Simulation summary

With BLYP, we obtain for AlCTa2 MAX phase in No. 194 an incompressibility of 178 GPa. When AlCTa2 (P63/mmc) is measured, the bulk modulus is 251 GPa (MAX phase).

Calculations on Ti5Si3 in P63/mcm with optB86b-vdW yield an incompressibility of 144 GPa. As measured, it has a bulk modulus of 140 GPa (single crystal, Hill average of elastic constants measured by resonance).

Calculations on NaCl-type hafnium(IV) carbide with BEEF-vdW yield an incompressibility of 241 GPa. Experimentally, it has a bulk modulus of 242 GPa (B1 NaCl, 298 K).

With r2SCAN0, we obtain for monoclinic zirconium(IV) oxide an incompressibility of 202 GPa. When ZrO2 (P21/c) is measured, the bulk modulus is 159 GPa (powder, 298 K, synchrotron X-ray diffraction under hydrostatic pressure).

Calculations on C15 HfV2 with LDA yield an incompressibility of 169 GPa. Measurements on it find a bulk modulus of 117 GPa (sound velocity).

Calculations on sphalerite (zinc monosulfide) with vdW-DF-cx yield an incompressibility of 77 GPa. In experiments on ZnS (F-43m), the bulk modulus is 77.1 GPa (sphalerite, 298 K, adiabatic).

Calculations on chalcopyrite copper aluminium disulphide in No. 122 with r2SCAN+D3 yield an incompressibility of 92 GPa. When it is measured, the bulk modulus is 94 GPa (chalcopyrite).

With PBE, we obtain for holmium manganite in No. 185 an incompressibility of 156 GPa.

With LDA, we obtain for perovskite sodium trifluoromanganate an incompressibility of 76 GPa.

Calculations on GdFeO3-type O3TiY with PBE yield an incompressibility of 183 GPa. In experiments on it, the bulk modulus is 163 GPa (GdFeO3-type perovskite, isothermal, from high-pressure compression).

Calculations on sursassite Al3H3Mn2O14Si3 with rev-vdW-DF2 yield an incompressibility of 137 GPa.

With PET-OMAD, Reuss's bound at 300 K, on a structure that the potential relaxed and DFT didn't, we obtain for NaCl-type rubidium bromide an incompressibility of 12 GPa. When RbBr (Fm-3m) is measured, the bulk modulus is 13 GPa (NaCl structure, 298 K, adiabatic).

Calculations on alpha-Sr3(PO4)2 in R-3m with MS2 yield an incompressibility of 95 GPa. In experiments on it, the bulk modulus is 89.5 GPa (powder, room-temperature synchrotron XRD in multianvil press to 20 GPa).

Calculations on jacobsite (manganous ferrite) with vdW-DF2 yield an incompressibility of 141 GPa. Experimentally, MnFe2O4 (Fd-3m) has a bulk modulus of 185 GPa (spinel).

Calculations on chalcopyrite copper indium selenide with BEEF-vdW yield an incompressibility of 48 GPa. As measured, it has a bulk modulus of 72 GPa (X-ray diffraction in a diamond anvil cell).

With HSE06, we obtain for diamond-cubic Ge in Fd-3m an incompressibility of 73 GPa. In the lab, it shows a bulk modulus of 76 GPa (diamond).

Calculations on half-Heusler titanium nickel stannide with PET-OMat, Reuss's bound at 300 K, on a structure that the potential relaxed and DFT didn't yield an incompressibility of 116 GPa. As measured, it has a bulk modulus of 124.9 GPa.

Calculations on rock salt baria with r2SCANh yield an incompressibility of 77 GPa. In experiments on it, the bulk modulus is 66.2 GPa (6-coordinated).

Calculations on zinc-blende GaSb in F-43m with r2SCAN+rVV10 yield an incompressibility of 56 GPa. As measured, it has a bulk modulus of 57 GPa (zincblende).

With PET-MAD, Reuss's bound at 300 K, on a structure that the potential relaxed and DFT didn't, we obtain for rock-salt SrSe in Fm-3m an incompressibility of 43 GPa. Measurements on SrSe (Fm-3m) find a bulk modulus of 45.2 GPa (powder).

With PBEsol, we obtain for CaGeO3 perovskite in Pnma an incompressibility of 184 GPa. In experiments on it, the bulk modulus is 198 GPa (perovskite, isotropic aggregate).

Calculations on zirconium dodecaboride in No. 225 with r2SCAN0 yield an incompressibility of 249 GPa. As measured, it has a bulk modulus of 234 GPa (from elastic constants measured at low temperature).

With revPBE+D3, we obtain for perovskite europium manganite an incompressibility of 159 GPa. Measurements on it find a bulk modulus of 170 GPa (orthorhombic perovskite, 300 K, synchrotron powder XRD in diamond anvil cell).

With optB86b-vdW, we obtain for cubic CsPbCl3 in Pm-3m an incompressibility of 25 GPa. In the lab, it shows a bulk modulus of 20.5 GPa (cubic perovskite, 323 K, adiabatic, from single-crystal constants, pulse ultrasonic elastic constants).

With HSE06+D3, Reuss's bound, as under hydrostatic pressure, we obtain for paraelectric caesium dihydrogen phosphate an incompressibility of 24 GPa.

With BEEF-vdW, Reuss's bound, as under hydrostatic pressure, we obtain for tetragonal thallium indium selenide in No. 140 an incompressibility of 21 GPa.

With PBE, we obtain for HT-lithium cobalt dioxide an incompressibility of 147 GPa. When it is measured, the bulk modulus is 149 GPa (powder, high-pressure X-ray diffraction).

Calculations on alpha-Li2IrO3 in C2/m with HSE06 yield an incompressibility of 100 GPa. When Li2IrO3 (C2/m) is measured, the bulk modulus is 106 GPa (single crystal, synchrotron single-crystal XRD to 3.8 GPa).

Calculations on common salt (structure from r2SCAN relaxation) with RPA (remark: on PBEsol's orbitals, and not r²SCAN's) yield an incompressibility of 27 GPa. In the lab, it shows a bulk modulus of 24.1 GPa.

With PBE, we obtain for NaBrO3 in P213 an incompressibility of 24 GPa. When it is measured, the bulk modulus is 29.96 GPa (cubic, single crystal, 298 K, Hill average of single-crystal constants, adiabatic, ultrasonic pulse).

Calculations on V in Im-3m with OFR2 yield an incompressibility of 197 GPa. In the lab, it shows a bulk modulus of 155 GPa (298 K).

With HSE06, we obtain for ErVO4 in I41/amd an incompressibility of 145 GPa. Experiment gives it a bulk modulus of 134 GPa (single crystal, single-crystal XRD in helium).